HSE06+D3 predicts that Ag2CdSnSeS3 in P1 has a volume of 24.4 Å³ per atom. r2SCAN meta-GGA gives PtGaSn in F-43m a volume of 20.0 Å³ per atom. r²SCAN+rVV10 gives Ag2HgSnTe2Se2 in C2 a volume of 30.4 Å³ per atom. r2SCAN meta-GGA predicts that Al2CS in I-42d has a volume of 15.2 Å³ per atom. HSE06 hybrid DFT predicts that zircon-type TbCrO4 has a volume of 13.3 Å³ per atom. Experiment gives TbCrO4 (I41/amd) a volume of 13.44 Å³/atom (diffraction). r²SCAN+rVV10 predicts that Zn3MnS4 in P3m1 has a volume of 19.8 Å³ per atom. r2SCAN meta-GGA gives MgSiO3 post-perovskite a volume of 8.1 Å³ per atom. In experiments on MgSiO3 (Pbca), the volume is 10.42 Å³/atom (diffraction). r2SCAN meta-GGA predicts that GaCrSe3 in Pnma has a volume of 24.1 Å³ per atom. Experiment gives GaCrSe3 (Pnma) a volume of 23.41 Å³/atom (diffraction). DFT (PBEsol) predicts that Sr3Zn4Al2 in C2/m has a volume of 24.0 Å³ per atom. r2SCAN meta-GGA gives LaBiAl2O6 in Imm2 a volume of 11.0 Å³ per atom. r²SCANh gives zircon-type DyAsO4 a volume of 13.0 Å³ per atom. In the lab, it shows a volume of 13.10 Å³/atom (diffraction). r2SCAN meta-GGA predicts that Zr4C2O in C2/m has a volume of 14.5 Å³ per atom. r²SCAN+rVV10 gives Ca3Ga2O6 in R-3m a volume of 14.4 Å³ per atom. r2SCAN meta-GGA predicts that CeOs2RhB2 in Cmmm has a volume of 13.4 Å³ per atom. HSE06+D3 predicts that RhPBr2 in P3m1 has a volume of 21.1 Å³ per atom. r2SCAN meta-GGA gives thortveitite-type In2Si2O7 a volume of 12.0 Å³ per atom. As measured, In2Si2O7 (C2/m) has a volume of 11.89 Å³/atom (300 K, diffraction). DFT (PBEsol) gives BaCaAg in P21/c a volume of 35.7 Å³ per atom. r2SCAN meta-GGA predicts that cubic Rb2KInF6 has a volume of 19.0 Å³ per atom. Experiment gives it a volume of 18.78 Å³/atom (298 K, diffraction). r2SCAN meta-GGA gives Sr2AlO4 in I4/mmm a volume of 12.9 Å³ per atom. HSE06+D3 gives Sr2SCl2 in P-3m1 a volume of 27.4 Å³ per atom. r²SCAN+U gives fresnoite (Ba2TiSi2O8) a volume of 14.7 Å³ per atom. As measured, Ba2TiSi2O8 (P4bm) has a volume of 14.55 Å³/atom (diffraction). r²SCAN+rVV10 predicts that KScP4O12 in C2/c has a volume of 11.9 Å³ per atom. r2SCAN meta-GGA predicts that Tm3Ni3Al in Cmcm has a volume of 18.1 Å³ per atom. r2SCAN meta-GGA gives NiPd2Sn4 in R-3m a volume of 20.2 Å³ per atom. r2SCAN meta-GGA predicts that Ge3Ir2Te3 in R-3 has a volume of 22.9 Å³ per atom. r²SCAN+rVV10 predicts that SrCaMgAs2 in Cmc21 has a volume of 26.3 Å³ per atom. r²SCAN+rVV10 predicts that Ag3PSe4 in I-42m has a volume of 24.7 Å³ per atom. r²SCAN+rVV10 predicts that Au3AsTe4 in Pmn21 has a volume of 30.4 Å³ per atom. r2SCAN meta-GGA gives Sc3Zn3O in Fd-3m a volume of 15.3 Å³ per atom. r²SCAN+rVV10 predicts that ZrSeS in P21/m has a volume of 24.4 Å³ per atom. vdW-DF-cx predicts that Ca7Bi3O2 in Cmmm has a volume of 24.2 Å³ per atom. r²SCAN+U gives monoclinic wolframite-type CuWO4 in P2/c a volume of 10.9 Å³ per atom. In the lab, CuWO4 (P-1) shows a volume of 11.10 Å³/atom (diffraction).